Compound & Space group & Case & Theory & Remark & Result & experiment \\
\hline
TiTaO4 & Pnc2 & - & r²SCAN & - & mass density 7.191 g/cm3; avg. NN distance r$_{NN}$ 1.954 Å & - \\
Yb$_{3}$InN$_{2}$ & P6$_{3}$/mmc, No. 194 & - & r²SCAN & - & mass density 9.499 g/cm3; avg. NN distance r$_{NN}$ 2.491 Å; unit-cell parameter a 3.422 Å; c-axis length 22.82 Å; average Yb-site bond length (first coordination sphere) 2.378 Å & - \\
NiPdCu$_{4}$Zn$_{6}$ & I4/mmm, No. 139 & - & r²SCAN & - & mass density 8.921 g/cm3; avg. NN distance r$_{NN}$ 2.533 Å & - \\
MgLuNi2P2 & P-3m1 & - & PBEsol & - & mass density 7.019 g/cm3; avg. NN distance r$_{NN}$ 2.390 Å; unit-cell parameter a 3.783 Å; c-axis length 7.228 Å; mean distance between the lutetium site and the 14 closest atoms 2.980 Å & - \\
NbTaS2Se2 & C2/m & - & r2SCAN+D3(BJ) & - & mass density 6.593 g/cm3; avg. NN distance r$_{NN}$ 2.509 Å; unit-cell parameter a 13.57 Å; lattice parameter b 3.426 Å; c-axis length 5.922 Å; angle β between the conventional lattice vectors a and c 114.8 ° & - \\
FeCo$_{4}$AgGa$_{2}$ & P4/mmm, No. 123 & - & PBEsol & - & mass density 9.456 g/cm3; avg. NN distance r$_{NN}$ 2.454 Å; unit-cell parameter a 3.968 Å; c-axis length 6.011 Å; mean distance between the cobalt site and the 14 closest atoms 2.654 Å & - \\
TiCu$_{5}$As & P4/mmm, No. 123 & - & r²SCAN & - & mass density 7.490 g/cm3; avg. NN distance r$_{NN}$ 2.529 Å; unit-cell parameter a 3.745 Å; c-axis length 6.965 Å; average Cu-site bond length (first coordination sphere) 2.613 Å & - \\
SrMg$_{2}$Ni & Cmcm, No. 63 & - & r²SCAN & - & mass density 3.349 g/cm3; avg. NN distance r$_{NN}$ 2.815 Å; unit-cell parameter a 4.287 Å; lattice parameter b 11.18 Å; c-axis length 8.063 Å; mean distance between the nickel site and the 9 closest atoms 2.886 Å & - \\
Pb$_{2}$Sn$_{2}$CdS$_{5}$ & R3m, No. 160 & - & PBEsol & - & mass density 6.486 g/cm3; avg. NN distance r$_{NN}$ 2.844 Å; unit-cell parameter a 4.067 Å; c-axis length 49.58 Å; mean distance between the cadmium site and the 6 closest atoms 2.752 Å & - \\
Nb$_{3}$Ru$_{2}$Mo$_{2}$ & R$\bar{3}$m, No. 166 & - & r²SCAN & - & mass density 10.03 g/cm3; avg. NN distance r$_{NN}$ 2.721 Å; unit-cell parameter a 4.449 Å; c-axis length 19.49 Å; mean distance between the ruthenium site and the 14 closest atoms 2.930 Å & - \\
Ba$_{2}$ZrPbO$_{6}$ & P4/mmm, No. 123 & - & PBEsol & - & mass density 7.359 g/cm3; avg. NN distance r$_{NN}$ 2.271 Å; unit-cell parameter a 4.233 Å; c-axis length 8.424 Å; mean distance between the lead site and the 6 closest atoms 2.129 Å & - \\
Zr$_{3}$TiO$_{8}$ & P$\bar{4}$3m, No. 215 & -2.4% biaxial strain in the (001) plane & HSE06 & - & mass density 5.924 g/cm3; avg. NN distance r$_{NN}$ 1.972 Å; minimum first-shell distance around Zr 2.052 Å; d$_{max}$ from Zr to its first coordination shell 2.340 Å; ε$_{⊥}$ (normal to the (001) plane) 1.914 % & - \\
Ga$_{2}$InNAs$_{2}$ & P3m1, No. 156 & - & r²SCAN & - & mass density 5.636 g/cm3; avg. NN distance r$_{NN}$ 2.280 Å; unit-cell parameter a 3.836 Å; c-axis length 19.33 Å & - \\
Ag5SbO4S & P4/nmm & - & r²SCAN & - & mass density 6.734 g/cm3; avg. NN distance r$_{NN}$ 2.159 Å; unit-cell parameter a 7.212 Å; c-axis length 7.180 Å; mean distance between the sulfur site and the 4 closest atoms 2.447 Å & - \\
Ag$_{2}$TeI$_{6}$ & R$\bar{3}$, No. 148 & - & HSE06+D3 & - & mass density 5.553 g/cm3; avg. NN distance r$_{NN}$ 2.947 Å; unit-cell parameter a 7.445 Å; c-axis length 20.65 Å; mean distance between the silver site and the 6 closest atoms 3.071 Å & - \\
Ni$_{2}$MoTe$_{6}$ & C2/m, No. 12 & - & r2SCAN+rVV10 & not the ground state & mass density 7.325 g/cm3; avg. NN distance r$_{NN}$ 2.605 Å; unit-cell parameter a 13.53 Å; lattice parameter b 3.884 Å; c-axis length 8.560 Å; angle β between the conventional lattice vectors a and c 99.38 ° & - \\
SrAl$_{2}$TiO$_{6}$ & R32, No. 155 & - & r²SCAN & - & mass density 4.707 g/cm3; avg. NN distance r$_{NN}$ 1.909 Å; unit-cell parameter a 5.193 Å; c-axis length 12.94 Å; mean distance between the titanium site and the 3 closest atoms 1.911 Å & - \\
Ir$_{4}$HgGa$_{3}$ & P4/mmm, No. 123 & - & r²SCAN & - & mass density 16.52 g/cm3; avg. NN distance r$_{NN}$ 2.641 Å; unit-cell parameter a 4.209 Å; c-axis length 6.688 Å; mean distance between the mercury site and the 8 closest atoms 2.789 Å & - \\
Ga$_{2}$PAs & P4/mmm, No. 123 & - & r²SCAN & - & mass density 5.720 g/cm3; avg. NN distance r$_{NN}$ 2.596 Å; unit-cell parameter a 3.704 Å; c-axis length 5.192 Å; mean distance between the gallium site and the 6 closest atoms 2.611 Å & - \\
Fe$_{5}$Ge$_{2}$Si & Fmmm, No. 69 & - & PBEsol & not the ground state & mass density 8.550 g/cm3; avg. NN distance r$_{NN}$ 2.411 Å; unit-cell parameter a 5.619 Å; lattice parameter b 5.622 Å; c-axis length 11.13 Å; mean distance between the germanium site and the 14 closest atoms 2.592 Å & - \\
PdMnO$_{2}$ & R$\bar{3}$m, No. 166 & - & r²SCAN & - & mass density 6.926 g/cm3; avg. NN distance r$_{NN}$ 1.997 Å; unit-cell parameter a 2.977 Å; c-axis length 18.12 Å; mean distance between the manganese site and the 6 closest atoms 1.991 Å & - \\
Ag$_{2}$AlGaSe$_{4}$ & I$\bar{4}$, No. 82 & - & r²SCAN & - & mass density 5.279 g/cm3; avg. NN distance r$_{NN}$ 2.465 Å; unit-cell parameter a 6.005 Å; c-axis length 10.96 Å; mean distance between the selenium site and the 4 closest atoms 2.533 Å & - \\
LaScAl$_{2}$O$_{6}$ & P$\bar{3}$m1, No. 164 & - & PBEsol & - & mass density 4.707 g/cm3; avg. NN distance r$_{NN}$ 1.932 Å; unit-cell parameter a 3.446 Å; c-axis length 11.45 Å; mean distance between the scandium site and the 6 closest atoms 2.177 Å & - \\
cubic Pb$_{2}$ScTaO$_{6}$ & - & - & HSE06 & - & mass density 9.100 g/cm3; avg. NN distance r$_{NN}$ 2.169 Å; unit-cell parameter a 8.130 Å; mean distance between the tantalum site and the 6 closest atoms 1.979 Å & a = 8.136 Å (powder X-ray diffraction) \\
Ni3GeSe2 & P63/mmc & - & r2SCAN+D3(BJ) & - & mass density 7.104 g/cm3; avg. NN distance r$_{NN}$ 2.343 Å; unit-cell parameter a 3.840 Å; c-axis length 14.89 Å; mean distance between the selenium site and the 4 closest atoms 2.418 Å & - \\
Hf$_{2}$SiGeO$_{8}$ & Pmma, No. 51 & - & HSE06 & - & mass density 7.766 g/cm3; avg. NN distance r$_{NN}$ 1.884 Å; lattice parameter b 2.993 Å & - \\
MoB & I4$_{1}$/amd, No. 141 & - & r²SCAN & - & mass density 8.614 g/cm3; avg. NN distance r$_{NN}$ 2.090 Å; unit-cell parameter a 3.116 Å; c-axis length 16.96 Å; mean distance between the molybdenum site and the 7 closest atoms 2.346 Å & density 8.77 g/cm³ (α, tetragonal, theoretical density), a = 3.1, c = 16.97 Å (tetragonal) \\
VWMoMn & P$\bar{4}$3m, No. 215 & - & r²SCAN & - & mass density 11.58 g/cm3; avg. NN distance r$_{NN}$ 2.598 Å; unit-cell parameter a 6.048 Å & - \\
HfZrSiGe & P2$_{1}$/m, No. 11 & - & r²SCAN & - & mass density 8.648 g/cm3; avg. NN distance r$_{NN}$ 2.609 Å; unit-cell parameter a 5.324 Å; lattice parameter b 3.773 Å; c-axis length 7.560 Å; angle β between the conventional lattice vectors a and c 110.5 ° & - \\
Mg$_{3}$Sc$_{2}$O$_{6}$ & R3m, No. 160 & - & HSE06 & - & mass density 3.226 g/cm3; avg. NN distance r$_{NN}$ 1.981 Å; unit-cell parameter a 3.346 Å; c-axis length 41.23 Å; average Sc-site bond length (first coordination sphere) 2.093 Å & - \\
Y5ScZn6 & Immm & - & r²SCAN & - & mass density 5.566 g/cm3; avg. NN distance r$_{NN}$ 2.987 Å; unit-cell parameter a 4.987 Å; lattice parameter b 7.035 Å; c-axis length 15.00 Å; mean distance between the scandium site and the 8 closest atoms 2.948 Å & - \\
rock-salt SrS & - & - & r²SCAN & - & mass density 3.595 g/cm3; avg. NN distance r$_{NN}$ 3.023 Å; unit-cell parameter a 6.047 Å; mean distance between the strontium site and the 6 closest atoms 3.023 Å & density 3.7 g/cm³ (NaCl type), a = 6.02 Å (298 K) \\